Calculated properties

According to r2SCAN, the (11-20) facet of AlBiO3 (aluminum bismuth oxide) (R-3) (7.6 Å thick film) has an electron affinity of 3.03 eV.
According to PBEsol, the (100) Rb2SiBrI5 surface (I4mm) (3.9 Å thick film) has an electron affinity of 4.49 eV.
According to r2SCAN, the (110) zincblende zinc sulfide surface (9.5 Å thick film) has an electron affinity of 3.34 eV. Experimentally, it has an electron affinity of 3.8 eV ((110) face, photoemission ionisation energy minus band gap).
At the revPBE level, the (010) facet of YSc2N3 (yttrium scandium nitride) (Immm) (4.7 Å thick film) shows an electron affinity of 2.15 eV.
According to HSE06, an atomically thin sheet of tin monoxide (remark: doubtful: the cells may differ in a second way, such as a distortion that only some of them made, so their differences needn't come from the stated change) has an electron affinity of 2.23 eV.
According to PBE, the (0001) surface of GaP (R-3m) (6.3 Å film) has an electron affinity of 2.95 eV. In experiments on GaP (cubic, F-43m), the electron affinity is 4 eV.
According to HSE06@PBE, the (010) AlBN2 surface (Cm) (6.7 Å thick film) has an electron affinity of 2.38 eV.
At the BLYP level, the (110) diamond-cubic germanium surface (slab thickness 12.1 Å, H-passivated) shows an electron affinity of 3.55 eV.
At the PBEsol level, the (11-20) surface of Zn5S3Se2 (R3m) (7.7 Å film) shows an electron affinity of 3.62 eV.
According to LDA, the (010) SnSiO4 surface (Cmmm) (16.1 Å thick film) has an electron affinity of 5.91 eV.
At the HSE06@PBE level, the (100) thallium gallium telluride surface (I4/mcm) (8.4 Å thick film) shows an electron affinity of 4.48 eV.
According to HSE06, the (11-20) CdBe4S3Se2 surface (R3m) (3.6 Å thick film) has an electron affinity of 2.85 eV.
According to r2SCAN+D4, a sheet of In2SeS (R3m) (3 layers) (remark: doubtful) has an electron affinity of 4.66 eV.
At the HSE06@PBE level, the (11-20) facet of CdZnS2 (cadmium zinc sulfide) (P3m1) (3.9 Å thick film) shows an electron affinity of 3.33 eV.
According to PBEsol, the (110) Cs2BrI surface (P4/mmm) (12.4 Å thick film) has an electron affinity of 1.40 eV.
At the PBE+D3(BJ) level, an atomically thin sheet of γ-gallium selenide (3-layer stack) shows an electron affinity of 4.07 eV. Experiment gives GaSe (phase not stated) an electron affinity of 3.35 eV.
According to r2SCAN+D3(BJ), an atomically thin sheet of WMoS2Te2 (Cm) (2-layer stack) has an electron affinity of 3.89 eV.
According to WC, the (100) anti-Ruddlesden–Popper Ca4As2O surface (9.0 Å thick film) has an electron affinity of 1.50 eV.
According to LDA, the (11-20) facet of MgCd2Zn2Te5 (magnesium cadmium zinc telluride) (R3m) (8.9 Å thick film) has an electron affinity of 3.72 eV.
According to PBE, the (11-20) Sr2H3I surface (P-3m1) (6.4 Å thick film) has an electron affinity of 1.27 eV.
According to r2SCAN, an atomically thin sheet of HfSSe (remark: doubtful) has an electron affinity of 4.88 eV.
According to PBEsol+D3, the (001) cotunnite-type barium chloride surface (4.7 Å thick film) has an electron affinity of 2.27 eV.
According to PBEsol, the (100) surface of GeSiO4 (P-421m) (4.3 Å film) has an electron affinity of 5.44 eV.
According to LDA, the (11-20) SnSi2CGe2 surface (P3m1) (3.8 Å thick film) has an electron affinity of 4.53 eV.